Compound & Space group & Case & Method & Remark & Result & observed \\
\hline
BiSbO4 & Cmmm & +2.4% uniaxial strain along [010] & GGA-PBE & without LO-TO splitting & top zone-centre optical mode 661 cm^-1 & unstrained BiSbO4 (C2/c): highest zone-centre phonon 783 cm⁻¹ (powder, Raman) \\
Ru$_2$Ir$_2$Co & R3m & +4.5% uniaxial strain along [0001] & GGA-PBEsol & - & density of states within about 0.2 eV of the Fermi energy 1.149 states/eV per atom; spin polarisation near the Fermi level -10.33 %; maximum local spin moment 1.523 μB; strain energy per atom 43.83 meV per atom; applied uniaxial stress (σ > 0 for tension) 22.82 GPa & - \\
ZnGaPS & R3m & -1.5% biaxial strain in the (0001) plane & HSE06@PBE & - & computed bandgap energy 2.6 eV & - \\
TiCuAl$_2$ & Imm2 & +4.5% uniaxial strain along [010] & GGA-PBE & - & volume per atom 15 Å^3/atom & - \\
Zr$_4$AlGe & P-6m2 & - & GGA-PBE & - & computed bandgap energy 0.0 eV & - \\
Mg$_2$TiSiO$_6$ & R3 & - & GGA-PBE & - & C13 77.97 GPa; C33 282.0 GPa; C44 79.85 GPa; Poisson's ratio (Hill) 0.268; longitudinal sound velocity v$_l$ (polycrystalline) 8.942 km s⁻¹; S-wave velocity of the polycrystalline material 5.032 km s⁻¹ & - \\
B1 potassium bromide & - & - & r²SCAN & - & VRH shear modulus G 8.65 GPa; aggregate Young's modulus Y (VRH) 22.01 GPa; C11 39.14 GPa; C12 4.57 GPa; C44 5.23 GPa & shear modulus 7.2 GPa (rocksalt), Young's modulus 26.9 GPa (cubic, single crystal), C11 34.76 GPa (NaCl structure, single crystal, 298 K, adiabatic, ultrasonic), C12 5.8 GPa (adiabatic), C44 5.07 GPa (cubic, single crystal, 298 K) \\
MnCr$_4$O$_7$ & Cc & - & r²SCAN & - & net magnetization 0.0 μB/atom & - \\
Cd$_2$SnS$_2$Te & Imm2 & - & AM05 & - & volume per atom 24 Å^3/atom & - \\
monoclinic zirconium oxide & P2$_1$/c & - & LDA & - & E$_{form}$ -3.9 eV per atom & formation enthalpy -1100.6 kJ/mol (baddeleyite) \\
SnWO$_5$ & Pmn2$_1$ & -4.5% biaxial strain in the (010) plane & PET-OMat-S (machine-learned potential) & doubtful & strain energy per atom 76.51 meV per atom; half-trace of the in-plane stress tensor (compression negative) -19.89 GPa & - \\
Sc$_2$V$_3$BiO$_9$ & Cmc2$_1$ & - & PBE+U & - & E$_{form}$ -2.8 eV per atom & - \\
BaSrHfTiO$_6$ & F-43m & -1.5% biaxial strain in the (001) plane & GGA-PBEsol & - & volume per atom 13 Å^3/atom & - \\
Pb$_3$CdTe$_4$ & Imma & -1.6% biaxial strain in the (100) plane & GFN1-xTB (tight binding) & - & strain energy per atom 11.14 meV per atom; half-trace of the in-plane stress tensor (compression negative) -4.017 GPa & - \\
BiIn$_3$O$_6$ & R3 & +2.4% biaxial strain in the (11-20) plane, other dimensions held & GGA-PBE & - & mean nearest-neighbor separation 2.216 Å; shortest Bi–neighbor distance in the first coordination shell 2.355 Å; longest Bi–X distance (X = first-shell neighbor) 2.489 Å & - \\
HfF2I2 & Cmmm & - & PBE+D3(BJ) & - & computed bandgap energy 1.4 eV & - \\